Calculations on ordered PbSe0.8Te0.2 (R-3m, rhombohedral) (under 4 GPa) with GFN1-xTB (tight binding) (remark: without LO-TO splitting) yield a top zone-centre optical mode of 197 1/cm.
With PET-OMAD-S (machine-learned potential), we obtain for MgScZnSn (F-43m) a mean atomic volume of 19.9 Å^3/atom.
With PBEsol+D3, we obtain for CsLiZnO2 (P3m1) an E_form of -1.51 eV atom⁻¹.
In the lab, Cu2Se (F-43m) shows a volume of 16.60 Å³/atom (diffraction). Calculations on Cu2Se (Pn-3m, cubic) with LAK yield a mean atomic volume of 24.5 Å^3/atom.
With r2SCAN meta-GGA, we obtain for RuPt2Cd (P4/mmm, tetragonal) a ρ of 16.01 g/cm³, an average nearest-neighbor distance of 2.729 Å, an a-axis lattice constant of 2.786 Å, a cell length c of 8.066 Å and a mean bond length between the Cd site and its 12 nearest neighbours of 2.883 Å.
Calculations on Cd3ZnTe2S2 (Pmm2, orthorhombic) with MACE-MPA-0 (machine-learned potential) yield a mean atomic volume of 29.3 Å^3/atom.
Calculations on Zr3Si3N8 (R-3m, rhombohedral) with GLLB-SC yield an effective mass of electrons of 0.58 m_e.
With rSCAN, we obtain for Ga2CS (I-42d, tetragonal) a theoretical bandgap of 2.10 eV.